Simulation summary

TiZrO4 (P-4m2, No. 115); DFT (PBEsol); computed band gap: 2.36 eV; vs observed: TiZrO4 (alloy, Pbcn): band gap = 3.65 eV (diffuse reflectance at room temperature)
Nb2WHfN4 (P2/m, No. 10); optB88-vdW; density of states within about 0.2 eV of the Fermi level: 0.458 states/eV per atom
GeSi5C5Sn (R3, No. 146), +2% biaxial (0001) strain at constant perpendicular cell length; DFT (PBEsol); mean electron effective mass: 0.34 m_e
WZrLi2O6 (R3, No. 146); PET-OMat-S+D3(BJ) (machine-learned potential); elastic constant C44: 83.47 GPa; Poisson's ratio (Hill average): 0.239; longitudinal speed of sound in a polycrystal: 6.191 km/s; transverse speed of sound in a polycrystal: 3.623 km/s; elastic Debye temperature: 540.7 K